DFT results

Q: What does DFT (PBEsol) give for NbRuCoAl in P4mm, no. 99 ((001)-plane biaxial strain: -2.4%)?
A: The density of states N(E) averaged over approximately E_F ± 0.2 eV is 0.879 states/eV per atom, the ⟨v_F⟩ is 2.648 10⁵ m/s and the mean in-plane stress σ_∥ (positive = tensile) is -5.825 GPa.

Q: What does MACE-MPA-0 (machine-learned potential) give for TiPtZn2 in Fm-3m?
A: The V/N is 14.7 Å^3/atom.

Q: What does EAM (force field) give for Fe2Co3Ag3 in P4mm?
A: The second-order elastic constant C44 is 80.76 GPa, the Poisson's ratio ν_H in the Hill approximation is 0.341, the longitudinal acoustic velocity (polycrystalline average) is 4.691 km/s, the transverse wave speed c_T in a polycrystalline solid is 2.302 km/s and the θ_D from the mean sound velocity is 321.5 K.

Q: What does rev-vdW-DF2 give for Ge2As2Te5 in P-3m1 (-3.6% biaxial strain in the (0001) plane)?
A: The calculated electronic band gap is 0.00 eV.

Task: estimate the PET-MAD-S 1.6 (machine-learned potential) result for InSn in Cmme, no. 67 ((100)-plane biaxial strain: -4.5%).
Answer: V/N 26.6 Å^3/atom

Q: What does r2SCAN meta-GGA give for AgCuAl2 in P2/m?
A: The V/N is 14.9 Å^3/atom.

Task: estimate the rev-vdW-DF2 result for Mg₂Mn₂SSeTe₂ in P4mm, no. 99 (in the Mg₂Zn₂SSeTe₂ lattice).
Answer: density of states N(E) averaged over approximately E_F ± 0.2 eV 0.252 states/eV per atom, degree of spin polarisation around E_F -25.36 % and max. atomic spin moment m_s 4.305 μ_B

Q: What does PET-OMAD-S (machine-learned potential) give for GaAlPSb in P3m1 (+1% biaxial strain in the (0001) plane)?
A: The V/N is 24.8 Å^3/atom.

Q: What does DFT (PBE) give for Pb2ZrTiO4S2 in I4mm?
A: The V/N is 18.3 Å^3/atom.

Task: estimate the DFT-LDA result for Sc₂InN₃ in P3̄m1, no. 164 ((0001) plane strained biaxially by +3%, remaining dimensions unchanged).
Answer: strain energy 32.43 meV/atom and mean in-plane stress σ_∥ (positive = tensile) 14.33 GPa

Q: What does r2SCAN meta-GGA give for CuZnS₂ in P3m1, no. 156?
A: The formation energy from the elements is -0.60 eV/atom.

Task: estimate the DFT (PBE) result for AuGaAl in F4̄3m, no. 216 ((001)-plane biaxial strain: +1.5%).
Answer: density of states N(E) averaged over approximately E_F ± 0.2 eV 0.295 states/eV per atom and ⟨v_F⟩ 11.12 10⁵ m/s

Q: What does DFT (PBE) give for YInN2 in R-3m?
A: The calculated electronic band gap is 1.45 eV.

Task: estimate the PBEsol0 result for Al4P2AsSb in Pmm2 (+2% uniaxial strain along [010], other dimensions held).
Answer: calculated lowest direct band-gap energy E_dir 1.843 eV

Q: What does PBE+rVV10L give for NiAs-type CrSb in P6₃/mmc, no. 194 (uniaxially strained by +1% along [112̄0])?
A: The density of states N(E) averaged over approximately E_F ± 0.2 eV is 0.563 states/eV per atom, the ⟨v_F⟩ is 4.622 10⁵ m/s, the degree of spin polarisation around E_F is 31.97 % and the max. atomic spin moment m_s is 2.863 μ_B.
Measurements on unstrained CrSb (B8_1 (NiAs type), P63/mmc) find an ordered moment of 2.7 μB (for Cr, given as 2S, below Neel point, neutron diffraction).

Q: What does DFT (PBEsol) give for LiAu2PbSn2 in R3m?
A: The V/N is 23.6 Å^3/atom.

Q: What does r2SCAN meta-GGA give for CaYSbS in P4/mmm, no. 123?
A: The density of states N(E) averaged over approximately E_F ± 0.2 eV is 0.021 states/eV per atom.

Q: What does DFT (PBEsol) give for Au2Bi in P63/mmc?
A: The V/N is 21.3 Å^3/atom.
In the lab, Au2Bi (Fd-3m) shows a volume of 20.87 Å³/atom (diffraction).

Q: What does DFT-LDA give for SnBiSbTe₄ in R3m, no. 160?
A: The wavenumber of the lowest-lying optical phonon at the Brillouin zone centre (negative if imaginary) is 35.48 cm^-1.

Task: estimate the PET-OMat-S (machine-learned potential) result for ordered Mg₀.₇₅Zn₀.₂₅S in C2/m, no. 12 ((010) plane strained biaxially by +2.4%, remaining dimensions unchanged).
Answer: strain energy 10.56 meV/atom and mean in-plane stress σ_∥ (positive = tensile) 3.827 GPa

Task: estimate the AM05+U result for CuGaSSe in Cc, no. 9 ((100)-plane biaxial strain: +2.4%).
Answer: conduction-band effective mass 0.12 m_e

Q: What does GFN1-xTB (tight binding) give for a 2D sheet of ordered W₀.₅Mo₀.₅Se₂ (isotropic in-plane strain of +1.5%)?
A: The calculated electronic band gap is 1.46 eV.

Q: What does PET-OMat-S (machine-learned potential) give for Mn2SSe in C2/m (+0.8% uniaxial strain along [001])?
A: The strain energy is 0.178 meV/atom and the uniaxial normal stress (compression negative) is 0.410 GPa.

Task: estimate the HSE06@PBE result for β-BaZrP₂O₈.
Answer: calculated lowest direct band-gap energy E_dir 6.144 eV

Q: What does PET-MAD-S 1.6 (machine-learned potential) give for olivine Mg₂SiO₄ (uniaxially strained by +0.75% along [100])?
A: The strain energy is 0.308 meV/atom and the uniaxial normal stress (compression negative) is 1.265 GPa.

Task: estimate the PET-OMat-S (machine-learned potential) result for Ta₂V₂GeSi₇ in Imm2, no. 44 (remark: without LO-TO splitting).
Answer: highest optical phonon frequency at Γ 347 cm^-1

Q: What does DFT (PBE) give for Nb₃VSe₈ in P3m1, no. 156?
A: The magnetization M is 0.08 μB per atom.

Q: What does PET-MAD-S 1.6 (machine-learned potential) give for CuSe in Fm3̄m, no. 225?
A: The V/N is 16.7 Å^3/atom.
Experimentally, CuSe (P63/mmc) has a volume of 19.31 Å³/atom (diffraction).

Task: estimate the RPBE result for a sheet of BiSb3S6 (remark: doubtful: it relaxed to a cell whose proportions differ from the given one's by over 8%).
Answer: formation energy from the elements -0.22 eV/atom

Task: estimate the DFT-LDA result for GaB₃N₂As₂ in Pmm2, no. 25 (pressure: 6 GPa).
Answer: calculated lowest direct band-gap energy E_dir 0.811 eV

Task: estimate the DFT (PBEsol) result for MgCdZn2S4 in P3m1.
Answer: orientationally averaged effective hole mass (harmonic average) 0.477 m_e

Task: estimate the SevenNet-l3i5 (machine-learned potential) result for ordered Hf₀.₅Zr₀.₅O₂ in I4₁/a, no. 88.
Answer: formation energy from the elements -3.40 eV/atom